First-principles data

Formula, Symmetry, Case, Theory, Result, experiment
BaBiO2Cl, Cmcm, -, r2SCAN meta-GGA, calculated least direct gap 3.72 eV; calculated band gap with spin-orbit coupling 3.39 eV, "band gap 3.71 eV (powder, UV-vis diffuse reflectance)"
ScGa₇N₈, #8, at 600 K, r2SCAN meta-GGA, frequency below which heat is carried (50%) 96 cm-1; frequency below which heat is carried (90%) 198 cm-1, -
CrPSe₃S, #12, -, r2SCAN+rVV10, rms displacement along one axis at 298 K (Cr) 0.098 Å; rms displacement along one axis at 298 K (P) 0.100 Å; rms displacement along one axis at 298 K (Se) 0.116 Å; rms displacement along one axis at 298 K (S) 0.103 Å, -
SrRuO3, Pnma, -, r2SCAN meta-GGA, mean linear thermal expansion (1000 K) 10.4 ppm/K; mean linear thermal expansion (1300 K) 10.6 ppm/K, -